Simulation summary

We ran DFT (PBE) on V3NbO8 (P2/m, no. 10) (remark: doubtful) and found that its maximum local spin moment is 1.489 μ_B. We ran DFT (r2SCAN) on Fe3Tl3Ge2O7 (P-1) and found that its maximum local spin moment is 3.580 μ_B. Measurements on CuCrS2 (R3m) find an ordered moment of 2.37 μB (for Cr, by neutron diffraction). When CuCrS2 (R3m) is calculated with DFT-LDA, the maximum local spin moment is 2.758 μ_B. When a sheet of Cr2I2ClBr3 (ε_biax = +0.5% in plane) is calculated with DFT (r2SCAN), the maximum local spin moment is 3.096 μ_B, the energy relative to the unstrained structure is 0.251 meV per atom and the mean in-plane 2D stress (positive = tensile) is 0.216 N/m. In experiments on unstrained FeCl2 (R-3m), the ordered moment is 4.5 μB (for Fe, neutron diffraction). We ran DFT (PBEsol) on FeCl2 (C2/m) (+3% biaxial strain in the (001) plane, other dimensions held) (remark: not the ground state) and found that its maximum local spin moment is 3.375 μ_B. When MnTa2O6 (P42/mnm) is calculated with PW91+U, the maximum local spin moment is 4.470 μ_B. Measurements on V2Mn2O7 (alpha, triclinic, P-1) find an ordered moment of 5.19 μB (single crystal, for Mn, 4 K, single-crystal neutron diffraction refinement). When β-V2Mn2O7 is calculated with PBE+U, the maximum local spin moment is 4.570 μ_B. We ran DFT (PBEsol) on MnHfSr2O6 (P4/mmm, no. 123) (external pressure of 15 GPa) (remark: not the ground state) and found that its maximum local spin moment is 2.600 μ_B. We ran DFT (r2SCAN) on NaLa4FeO8 (Cmmm) and found that its maximum local spin moment is 4.060 μ_B. We ran DFT (PBE) on FeCrO3 (R-3, no. 148) and found that its maximum local spin moment is 3.763 μ_B. We ran PW91 on LiFeS2 (C2/m) and found that its maximum local spin moment is 0.877 μ_B. When PdNiAg2 (Pmmm) (spins ferromagnetic) is calculated with DFT (PBE), the maximum local spin moment is 0.486 μ_B. We ran DFT (PBE) on ScMn2Pt5B2 (P4/mbm) and found that its maximum local spin moment is 4.000 μ_B. We ran DFT (r2SCAN) on AlCr3Mg2O8 (C2/m, no. 12) and found that its maximum local spin moment is 2.880 μ_B. We ran DFT (r2SCAN) on NiInCs2F6 (Fm-3m, no. 225) and found that its maximum local spin moment is 1.650 μ_B. We ran MS2 on Co3Hf3Ge2Si (P-62m, no. 189) (remark: doubtful) and found that its maximum local spin moment is 1.043 μ_B. Experiment gives CrCuO2 (R-3m) an ordered moment of 2.8 μB (single crystal, for Cr, 5 K, neutron diffraction). We ran hybrid DFT (HSE06) on CrCuO2 (C2/m, no. 12) and found that its maximum local spin moment is 2.901 μ_B. We ran HSEsol on Gd2O3 (P-4m2) and found that its maximum local spin moment is 6.845 μ_B. When a sheet of MnSe (constrained to the FeSe lattice) is calculated with DFT-LDA, the maximum local spin moment is 1.389 μ_B. We ran PBE+U on SnCoRbF7 (Cmcm, no. 63) and found that its maximum local spin moment is 2.790 μ_B. When Fe2RbCs5O5 (Cm, no. 8) is calculated with DFT (r2SCAN), the maximum local spin moment is 3.500 μ_B. When a sheet of Bi2MnTe4 (ε_biax = +1.6% in plane) is calculated with PBE+U, the maximum local spin moment is 4.511 μ_B. Experimentally, CrLiS2 (P-3m1) has an ordered moment of 2.26 μB (for Cr, powder neutron diffraction). We ran DFT (PBEsol) on CrLiS2 (P-3m1, no. 164) and found that its maximum local spin moment is 2.821 μ_B. We ran DFT (PBE) on Ni11V6B4C (C2/m, no. 12) and found that its maximum local spin moment is 0.150 μ_B. We ran PBE+U on TaMn3Na2O8 (P6_3mc, no. 186) and found that its maximum local spin moment is 3.930 μ_B. We ran DFT (r2SCAN) on Zr2MnCuF11 (C2/m, no. 12) and found that its maximum local spin moment is 4.640 μ_B. We ran hybrid DFT (HSE06) on RuTiCa2O6 (Pmm2, no. 25) (remark: doubtful) and found that its maximum local spin moment is 1.426 μ_B. When NbCrPbSrO6 (F-43m, no. 216) is calculated with DFT (r2SCAN), the maximum local spin moment is 2.767 μ_B. We ran PBE+U on Al2VP3O12 (C2, no. 5) and found that its maximum local spin moment is 1.880 μ_B. When V3HfO8 (Pm, no. 6) is calculated with LAK, the maximum local spin moment is 1.124 μ_B. As measured, CrCsCl3 (phase not stated) has an ordered moment of 3.2 μB (for Cr, neutron diffraction). We ran hybrid DFT (HSE06) on CrCsCl3 (P6_3/mmc, no. 194) and found that its maximum local spin moment is 3.786 μ_B. When ZnFe2Na3F9 (P4/mmm, no. 123) is calculated with PBE+U, the maximum local spin moment is 3.780 μ_B.